Simulation summary

orthorhombic Sb2Se3 in Pnma, boron-for-antimony substitution (BSb), at the 4c position, 6 × Se at ⟨d⟩ = 2.95 Å
functional: HSE06 hybrid DFT
distance from the B atom to its nearest neighbour, Se (charge 0): 1.95 Å
displacement of the B atom from the lattice site (charge 0): 1.27 Å
distance from the B atom to its nearest neighbour, Se (charge -2): 1.91 Å
displacement of the B atom from the lattice site (charge -2): 1.78 Å

an isolated pair of neutral Si and W atoms, lowest electronic state found, relative to the separate atoms
functional: scalar-relativistic Hartree-Fock
remark: not checked against measurements
interaction energy (0.25 Å apart): 9691.3 eV
interaction energy (0.3 Å apart): 6160.0 eV
interaction energy (0.35 Å apart): 4123.2 eV
interaction energy (0.4 Å apart): 2869.7 eV
interaction energy (0.45 Å apart): 2045.9 eV
interaction energy (0.5 Å apart): 1476.8 eV

amorphous In-Ga-O with In:Ga = 3:1, O atom (bonded to 4 In; 2.79 Å from the defect) at an O vacancy holding one H (charge -1; as H on metal; the missing O was bonded to 2 In and 2 Ga; nearest metals Ga at 2.0 Å, In at 2.2 Å, In at 2.4 Å, Ga at 2.5 Å and Ga at 3.3 Å)
functional: LAK on r2SCAN geometries
remark: such values missed their lab check; a learned potential made the glass; it may ionize in a larger cell; metals trap two of the electrons, and in HSE06 such forms are almost never as stable as charge +1; includes a lasting rearrangement of the glass
quadrupole coupling C_Q of ¹⁷O: 0.80 MHz

fluorinated bixbyite In2O3(111), F areal density 3.4 × 10¹⁴ cm⁻², reaction InBr3* → In vacancy + InBr3(g) at a top In atom (originally bonded to 3 O and 3 F), 1.78 nm² supercell
functional: r2SCAN+rVV10
remark: not checked against measurements; a state may be metastable
desorption energy of the etch product: 5.54 eV

Si30C10O55H30 supercell representing OSG (SiCOH) with 1 terminal methyl per 3 Si, one HF molecule, most favorable site in one cell, center to nearest glass atom 2.34 Å before insertion, shortest contact after insertion 1.63 Å for H–O, no thermal motion
functional: r2SCAN+rVV10
remark: the glass is a bond-switching model
harmonic wavenumber of the guest with the glass held still (highest mode): 3420 cm-1
harmonic wavenumber of the guest with the glass held still (2nd highest mode): 830 cm-1
harmonic wavenumber of the guest with the glass held still (3rd highest mode): 680 cm-1
harmonic wavenumber of the guest with the glass held still (4th highest mode): 210 cm-1
harmonic wavenumber of the guest with the glass held still (5th highest mode): 80 cm-1
harmonic wavenumber of the guest with the glass held still (6th highest mode): 70 cm-1

LuPd3 in Pm-3m
functional: DFT (PBEsol)
lattice constant a: 4.018 Å
measured: a = 4.036 Å (diffraction)

amorphous In-Ga-Zn oxide (In:Ga:Zn = 10:1:1), O atom (bonded to 3 In; 3.52 Å from the defect) at an O vacancy holding one H (charge -1; as H on metal; the missing O was bonded to 4 In; nearest metals In at 1.7 Å, In at 1.9 Å, In at 2.2 Å, In at 3.1 Å and In at 3.7 Å)
functional: HSE06 on r2SCAN geometries
remark: such values missed their lab check; a learned potential made the glass; it may ionize in a larger cell; metals trap two of the electrons, and in HSE06 such forms are almost never as stable as charge +1
quadrupole coupling C_Q of ¹⁷O: 4.83 MHz

SnO2 (P42/mnm) at a substitutional Ce doping level of 8.6×10²⁰/cm³ (3.12% of Sn positions), periodic neutral impurities, r2SCAN lattice of the undoped host, spin-orbit coupling neglected
functional: LAK on r2SCAN geometries
remark: the same calculation in HSE06 missed its lab check
calculated change in the band gap on doping (between the host-like band edges): 0.188 eV

free-standing HfO2 slab (parent phase: polar orthorhombic Pca21, orientation: (111), cation layers: 5), biaxially strained by +1.5%, positive and negative faces capped with OH⁻ and H⁺ respectively, 1 of each per 46 Å² cell, polar axis [001]
functional: r2SCAN on r2SCAN+rVV10 geometries
remark: not checked against measurements; sensitive to the arrangement of H
vacuum level at the polarization's positive face minus that at its negative face: 0.62 eV

a rearranged form of fluorinated rutile TiO2(110), with terminal F and bridging F, 1.15 nm² cell
functional: HSE06//r2SCAN+rVV10
remark: sensitive to the slab's thickness
highest occupied level of the slab's upper half (relative to vacuum): -10.01 eV
lowest unoccupied level of the slab's upper half (relative to vacuum): -5.81 eV

Ba3Ir4Ge16 in I4/mmm, cell and coordinates from the r²SCAN meta-GGA
functional: r2SCAN + SOC
mean Fermi velocity: 3.26 ×10⁵ m/s

ZrO2 (polar orthorhombic, No. 29) doped with Mg and Nb on 3.12% and 6.25% of the cation sites respectively, stress-free, Zr29Nb2MgO64 SQS supercell, one configuration
functional: r2SCAN+rVV10
density: 5.983 g/cm³
effective polar phonon frequency: 303 cm-1

adsorbed HF on clean IrO2(110), coverage 0.83 per nm², reacted: split into F (on Ir) and H (on O), 1 F-H bond opened
functional: r2SCAN+rVV10
remark: the thin slab distorts
net Bader charge on the adsorbate's original atoms: 0.00 e
work function change on adsorption: 0.12 eV

atomic H adlayer on Si-terminated C54-TiSi2(111), supercell area of 1.36 nm²
functional: r2SCAN+rVV10//rev-vdW-DF2
remark: not checked against measurements
mean formation energy per adsorbate (0.7 per nm², against H2(g)): -0.31 eV
mean formation energy per adsorbate (4.4 per nm², against H2(g)): -0.29 eV

the reaction MoH2(EtCp)2(g) + 4 CH3CH2OH(g) → Mo(s) + 4 CH3CHO(g) + 7 C2H4(g)
functional: rev-vdW-DF2
remark: this method missed its lab check, putting depositions too far uphill
electronic reaction energy: 6.04 eV
reaction free energy with each gas at 1 bar (200 °C): 0.44 eV
reaction free energy with each gas at 1 bar (300 °C): -0.60 eV
reaction free energy with each gas at 1 bar (400 °C): -1.62 eV

gas-phase dissociation ZnH(NEt2)⁺ → ZnH + NEt2⁺ (rearranged)
functional: ωB97M-V//ωB97X-D3(BJ)
remark: not checked against measurements
dissociation energy at 0 K: 0.78 eV